DFT results

ScLuSe$_2$ (R-3m, rhombohedral) was studied in DFT (PBEsol), where its lowest zone-centre optic mode frequency (negative when imaginary) equals 66.57 cm-1.
Within PET-OMat-S (machine-learned potential), MgS (P4$_2$/mnm, tetragonal) (at p = 2 GPa) is found to have a cell volume per atom of 23.2 Å3/atom. Measurements on MgS (Fm-3m) at ambient pressure find a volume of 17.61 Å³/atom (diffraction).
Within r2SCAN+D3(BJ)-ATM, IrCsO$_2$ (P-3m1, trigonal) is found to have a lowest zone-centre optic mode frequency (negative when imaginary) of 38.21 cm-1, an orientationally averaged electronic relative permittivity ε$_r$,∞ of 6.346, a polarization-averaged long-wavelength refractive index of 2.519 and a birefringence Δn (n$_e$ − n$_o$) of -0.276.
Bi$_2$FeBa$_3$O$_9$ (P-3m1, trigonal) was studied in PET-OMat-S (machine-learned potential), where its B$_0$ equals 114 GPa.
HgZn4Se4Te (Imm2) was studied in DFT (PBEsol), where its lowest zone-centre optic mode frequency (negative when imaginary) equals 26.71 cm-1.
Within EAM (force field), L12 AlNi$_3$ (+3.6% equibiaxial strain in (110)) (remark: without LO-TO splitting) is found to have an ω$_{max}$(Γ) of 373 cm-1.
Within DFT (r2SCAN), GaNb$_5$ (P2/m, monoclinic) is found to have a lattice parameter along the a axis of 4.470 Å, a lattice parameter b of 3.442 Å, a lattice parameter c of 7.174 Å, a ρ of 8.458 g/cc, a mean distance to the closest neighbouring atom of 2.800 Å and an angle β between the conventional lattice vectors a and c of 108.2 °.
Within DFT (PBEsol), Cu2NiSiS3Te (Cm) is found to have a magnetic moment per atom of 0.09 μ_B/atom.
ThSe$_2$Cl$_2$ (C2/m, monoclinic) (+1.5% equibiaxial strain in (001)) was studied in MACE-MPA-0+D3(BJ) (machine-learned potential), where its elastic strain energy equals 2.885 meV atom⁻¹ and its average in-plane stress (tensile positive) equals 1.055 GPa.
cubic SrCl$_2$ (-1.6% [110] uniaxial strain) was studied in HISS+SOC, where its calculated energy band gap equals 7.30 eV. In experiments on unstrained SrCl2 (Fm-3m), the band gap is 7.5 eV (Cl K and L2).
ordered Ge$_{0.625}$Si$_{0.375}$ (Cm, monoclinic) (+2% equibiaxial strain in (010)) was studied in DFT (r2SCAN), where its cell volume per atom equals 22.4 Å3/atom.
InYCO (R-3m, rhombohedral) was studied in optB86b-vdW, where its cell volume per atom equals 15.7 Å3/atom.